{"compound": "WSSe", "system": "nanosheet", "method": "DFT (PBE)", "mean in-plane stiffness (2D Young's modulus) [N/m]": 126.9}
{"compound": "In4N3As", "space_group": "Pmm2", "system": "at 10 GPa", "method": "PET-OMat-S (machine-learned potential)", "cell volume per atom [Å3/atom]": 17}
{"compound": "Rb₂ZnNiCl₆", "space_group": "P3̄m1", "method": "DFT (r2SCAN)", "maximum atom-resolved spin moment [μ_B]": 1.577}
{"compound": "Sc₂AlN₃", "space_group": "I4/mmm", "system": "+3% strain along [110], no Poisson relaxation", "method": "SevenNet-0+D3(BJ) (machine-learned potential)", "remark": "without LO-TO splitting", "top zone-centre optical mode [cm⁻¹]": 708}
{"compound": "B2 ScCu", "space_group": "Pm3̄m", "expt.": "volume = 17.26 Å³/atom (diffraction)", "method": "optB86b-vdW", "cell volume per atom [Å3/atom]": 17}
{"compound": "ZnSnPAs", "space_group": "Pmm2", "system": "+1% strain along [010], no Poisson relaxation", "method": "PET-OMat-S (machine-learned potential)", "lowest ω_opt(Γ) (< 0 if imaginary) [cm⁻¹]": 68.46}
{"compound": "In₂BSb₃", "space_group": "Imm2", "method": "DFT (PBEsol)", "enthalpy of formation [eV atom⁻¹]": 0.2}
{"compound": "Nb3W2Si3", "space_group": "P63/mcm", "method": "DFT (PBE)", "cell volume per atom [Å3/atom]": 16}
{"compound": "Ga2AlP2As", "space_group": "Imm2", "method": "DFT (PBEsol)", "lowest ω_opt(Γ) (< 0 if imaginary) [cm⁻¹]": 93.38}
{"compound": "alpha-PbO", "space_group": "P4/nmm", "system": "+2.25% biaxial strain parallel to (001), zero out-of-plane strain", "method": "vdW-DF-cx", "remark": "doubtful", "direction-averaged hole mass mh (harmonic mean) [m₀]": 2.783}
{"compound": "AuSbTe₂", "space_group": "R3m", "system": "-3% isotropic strain within the (112̄0) plane", "method": "DFT (PBE)", "remark": "doubtful", "energy difference ΔE with respect to the unstrained lattice [meV/atom]": 11.97}
{"compound": "TiSiS2", "space_group": "Pmm2", "system": "+0.5% uniaxial strain along [100]", "method": "DFT (LDA)", "remark": "doubtful: it includes the strain energy of another functional's geometry", "energy difference ΔE with respect to the unstrained lattice [meV/atom]": 0.437}
{"compound": "Fe₂Pt₃Co₃", "space_group": "P4mm", "system": "+1.6% isotropic strain within the (001) plane", "method": "MACE-MPA-0 (machine-learned potential)", "cell volume per atom [Å3/atom]": 13}
{"compound": "WAl3", "space_group": "I4/mmm", "method": "EAM (force field)", "cell volume per atom [Å3/atom]": 17}
{"compound": "ordered AlAs₀.₅Sb₀.₅", "space_group": "Pmn2₁", "system": "-3% uniaxial strain parallel to [010]", "method": "GW (G₀W₀@PBE)", "calculated band gap [eV]": 1.3}
{"compound": "CsCoCrF₆", "space_group": "C2/m", "method": "PBE+U", "magnetization M [μB per atom]": 0.3}
{"compound": "Hf₂ZrO₆", "space_group": "P3̄m1", "system": "external pressure of 15 GPa", "method": "DFT (PBE)", "direction-averaged hole mass mh (harmonic mean) [m₀]": 0.711}
{"compound": "W₆PtAl", "space_group": "Pm3̄", "method": "DFT (PBEsol)", "cell volume per atom [Å3/atom]": 15}
{"compound": "β-quartz SiO₂", "method": "PBE+D3", "remark": "doubtful: it includes the strain energy of another functional's geometry", "energy difference ΔE with respect to the P6422 phase [meV/atom]": 0.01}
{"compound": "Zr₄ZnAlC₂", "space_group": "P6̄m2", "method": "DFT (PBE)", "density of states within about 0.2 eV of the Fermi energy [states/eV per atom]": 0.654}
{"compound": "MoSe₂", "system": "nanosheet", "method": "rSCAN", "electron affinity [eV]": 4.1}
{"compound": "LuMnHg₂", "space_group": "P4/mmm", "system": "+2% biaxial strain parallel to (100), zero out-of-plane strain", "method": "DFT (PBEsol)", "density of states within about 0.4 eV of the Fermi energy [states/eV per atom]": 0.685, "maximum atom-resolved spin moment [μ_B]": 3.839, "energy difference ΔE with respect to the unstrained lattice [meV/atom]": 8.688, "average in-plane stress (tensile positive) [GPa]": 3.462}
{"compound": "La2Zr2O7", "space_group": "Fd-3m", "system": "-1% uniaxial strain along [110]", "expt.": "unstrained La2Zr2O7 (pyrochlore, Fd-3m): density = 6.05 g/cm³ (ceramic, theoretical X-ray density, XRD lattice constant)", "method": "DFT (PBEsol)", "volumetric mass density [g/cm3]": 6.167, "⟨dNN⟩ [angstrom]": 2.154, "shortest center-to-vertex distance in the O coordination polyhedron [angstrom]": 2.085, "maximum first-shell O–neighbour separation r_max [angstrom]": 2.326, "mean transverse normal strain [%]": 0.276}
{"compound": "Ge₂CO₂", "space_group": "I4̄m2", "system": "+1% biaxial strain parallel to (001), zero out-of-plane strain", "method": "r²SCAN+D3(BJ)", "energy difference ΔE with respect to the unstrained lattice [meV/atom]": 2.437, "average in-plane stress (tensile positive) [GPa]": 3.553}
{"compound": "VNbS4", "space_group": "Cmmm", "method": "DFT (r2SCAN)", "remark": "doubtful: a missing or small moment may come from starting with too little spin, or none", "density of states within about 0.2 eV of the Fermi energy [states/eV per atom]": 0.636}
{"compound": "HfWVC₃", "space_group": "P3m1", "method": "PET-OMat-S (machine-learned potential)", "single-crystal elastic constant C44 [GPa]": 209.6, "Poisson's ratio (Hill)": 0.239, "polycrystalline longitudinal sound velocity [km/s]": 6.715, "transverse wave speed cT in a polycrystalline solid [km/s]": 3.932, "Debye temperature from elastic constants [K]": 590.1}
{"compound": "Ba2ZrTiO6", "space_group": "P4mm", "system": "+1.5% biaxial strain in the (001) plane", "method": "PET-MAD-S 1.6 (machine-learned potential)", "cell volume per atom [Å3/atom]": 14}
{"compound": "Ta2Nb2Mo2C3", "space_group": "C2/m", "system": "+3% biaxial strain in the (001) plane", "method": "DFT (PBEsol)", "density of states within about 0.2 eV of the Fermi energy [states/eV per atom]": 0.414, "energy difference ΔE with respect to the unstrained lattice [meV/atom]": 36.66, "average in-plane stress (tensile positive) [GPa]": 14.44}
{"compound": "TiBiFe₂O₆", "space_group": "R3", "system": "+1.6% uniaxial strain parallel to [11̄00]", "method": "PET-OMat-S (machine-learned potential)", "remark": "not the ground state", "cell volume per atom [Å3/atom]": 12}
{"compound": "Cs₂K₃AgO₂Te", "space_group": "P4̄m2", "method": "MACE-MPA-0 (machine-learned potential)", "remark": "without LO-TO splitting", "top zone-centre optical mode [cm⁻¹]": 503}
{"compound": "ordered Cu₃Sn₀.₅Si₀.₅", "space_group": "Pmm2", "method": "optB88-vdW", "density of states within about 0.2 eV of the Fermi energy [states/eV per atom]": 0.254}
{"compound": "HfSSe", "space_group": "P3m1", "method": "optB88-vdW", "remark": "without LO-TO splitting", "top zone-centre optical mode [cm⁻¹]": 299}